Calculated properties

ordered ZnS0.25Te0.75 (space group Amm2, No. 38) | DFT-HSE06 | calculated widest DOS gap near the Fermi level E_F 1.454 eV | calculated E_LUMO − E_HOMO 1.454 eV
AlLa2Pd6, (10-10) slab, approximately 10 Å thick, indexed in the ordered unit cell, with Ce on the outermost La sites | PBEsol+SOC | calculated E_gap 0.0 eV
AgCr2Se4 (space group I41/amd, No. 141), Cd_Ag defect, 1 out of 4 | DFT-PBEsol | electronic DOS in a window of about ±0.4 eV centered on the Fermi energy 0.367 states/eV per atom | DOS spin polarization near E_F 66.53 % | net spin magnetic moment per cell 21.38 μ_B | highest spin moment of any atom 2.847 μ_B
AgAu2GaSc4 (space group R-3m, No. 166), (11-20)-oriented surface, t_film = 9.5 Å | DFT-PBEsol | γ_surf 1.3 J m-2
CuPd7 (space group Fm-3m, No. 225), neutral V_Pd defect (next to 2 Cu and 10 Pd), periodic cell with 32 atoms | DFT-PBEsol (remark: doubtful) | electronic DOS in a window of about ±0.4 eV centered on the Fermi energy 1.397 states/eV per atom
GaIr3Y2 (space group R-3m, No. 166), neutral V_Y defect, relative to the pure elements, supercell of 24 atoms | DFT-HSE06 (remark: doubtful: it includes the strain energy of another functional's geometry) | E_form 3.2 eV
monoclinic fergusonite lutetium orthoniobate, Ag_Nb defect, 1 out of 4 | DFT-HSE06 | calculated widest DOS gap near the Fermi level E_F 2.541 eV | calculated E_LUMO − E_HOMO 2.194 eV
AlCuV (space group P4/nmm, No. 129), W_V defect, 1 out of 8 | WC (remark: doubtful: it includes the strain energy of another functional's geometry) | substitutional energy 0.3 eV
ordered Ga0.75Al0.25Se (space group P3m1, No. 156) | r2SCAN+rVV10 | E_form -0.7 eV/atom
BaCd2Cs2O4 (space group C2/m, No. 12), (010)-oriented surface, t_film = 4.0 Å | SCAN+rVV10 | conduction band minimum below the vacuum level 1.2 eV
CrIr (space group P4/mmm, No. 123), (101)-oriented surface, t_film = 8.6 Å | DFT-HSE06 | electronic DOS in a window of about ±0.2 eV centered on the Fermi energy 0.644 states/eV per atom
Pd3S (space group Cmcm, No. 63), (100)-oriented surface, t_film = 7.3 Å | DFT-PBEsol | γ_surf 1.5 J m-2
MgMo2Si2 (space group P4/mbm), neutral Mo vacancy, 30-atom cell | r2SCAN-L | electronic DOS in a window of about ±0.4 eV centered on the Fermi energy 0.318 states/eV per atom
Cu3Al (space group P63/mmc), neutral H interstitial, 24-atom cell, Al-rich | DFT-HSE06 (remark: doubtful: it includes the strain energy of another functional's geometry) | E_form 0.6 eV
TiNi5 (space group F-43m) | DFT-r2SCAN | isotropic Poisson ratio (VRH) 0.286 | longitudinal acoustic velocity (polycrystalline average) 6.566 km/s | shear sound speed (polycrystalline) 3.596 km/s | θ_D^el 530.3 K
Hf6N8Sc (space group Fm-3m, No. 225), neutral B_i defect, relative to the pure elements, supercell of 60 atoms | DFT-HSE06 (remark: doubtful: it includes the strain energy of another functional's geometry) | E_form 1.0 eV
PtRh3 (space group I4/mmm, No. 139), (100)-oriented surface, t_film = 3.8 Å | HISS | calculated E_gap 0.0 eV
Pt2RbSe3 (space group R-3m, No. 166), neutral V_Se defect, relative to the pure elements, supercell of 24 atoms | DFT-HSE06 (remark: doubtful: it includes the strain energy of another functional's geometry) | E_form 3.0 eV
zinc-blende cadmium(II) selenide (space group F-43m, No. 216), Bi_Cd defect, 1 out of 16 | r2SCAN+D4 (remark: doubtful: it includes the strain energy of another functional's geometry) | substitutional energy 2.5 eV
WNiSi (space group Pnma) | DFT-PBEsol | volume 12 Å^3/atom
ordered Sr0.5Ca0.5TiN2 (space group P4mm, No. 99), neutral Sr_i defect, periodic cell with 32 atoms | DFT-HSE06 | calculated widest DOS gap near the Fermi level E_F 1.541 eV | calculated E_LUMO − E_HOMO 0.000 eV
CaMg2S3 (space group Immm, No. 71) | PET-OMat-S (machine-learned potential) | lowest zone-center optical phonon frequency (negative if imaginary) 132.2 cm⁻¹
Al3BGa2Sb6 (space group Cm, No. 8) | DFT-PBEsol | volume 27 Å^3/atom
Fe7Ni3, (100) slab, approx. thickness: 13 Å, orientation: {110} (parent cubic basis), substitution: Ru for outermost Fe | DFT-PBEsol | electronic DOS in a window of about ±0.2 eV centered on the Fermi energy 1.394 states/eV per atom | DOS spin polarization near E_F -2.38 % | highest spin moment of any atom 2.370 μ_B
Co2CrZn2 (space group I4/mmm, No. 139), neutral Cr_Zn defect, periodic cell with 25 atoms | vdW-DF-cx | electronic DOS in a window of about ±0.4 eV centered on the Fermi energy 0.864 states/eV per atom | DOS spin polarization near E_F 6.19 % | net spin magnetic moment per cell 2.973 μ_B | highest spin moment of any atom 2.626 μ_B
ordered GeS0.5Te0.5 (space group Cc, No. 9), neutral V_S defect, periodic cell with 32 atoms | DFT-r2SCAN | calculated widest DOS gap near the Fermi level E_F 0.230 eV | calculated E_LUMO − E_HOMO 0.000 eV
Ga2SnTi5 (space group Fmmm, No. 69), neutral V_Sn defect, periodic cell with 32 atoms | DFT (LDA) | electronic DOS in a window of about ±0.4 eV centered on the Fermi energy 1.124 states/eV per atom
InNa2S4Tl (space group P2/m, No. 10) | DFT-r2SCAN | unit-cell parameter a 6.713 Å | b-axis lattice constant 3.869 Å | c lattice constant 7.023 Å
ordered Mg0.4Cd0.6Te (space group Imm2, No. 44) | WC (remark: doubtful: it includes the strain energy of another functional's geometry) | E_form -0.5 eV/atom
BiTiZn, (001) slab, approximately 14 Å in thickness, {001}-oriented with respect to the parent tetragonal axes | DFT-PBEsol | electronic DOS in a window of about ±0.2 eV centered on the Fermi energy 0.644 states/eV per atom
RbI3 (space group Pnma) | DFT-HSE06 | unit-cell parameter a 11.01 Å | b-axis lattice constant 6.922 Å | c lattice constant 10.02 Å | theoretical density 4.055 g/cc | mean nearest-neighbour distance 3.116 Å | minimum interatomic distance 2.843 Å; vs measured: a = 10.908, b = 6.655, c = 9.711 Å (crystal structure determination, on the paper's own axes)
GeSi13 (space group C2, No. 5), neutral Ge_Si defect (site 2 of 7), 56-atom supercell, Ge-rich conditions | DFT-HSE06 (remark: doubtful: it includes the strain energy of another functional's geometry) | E_form 0.1 eV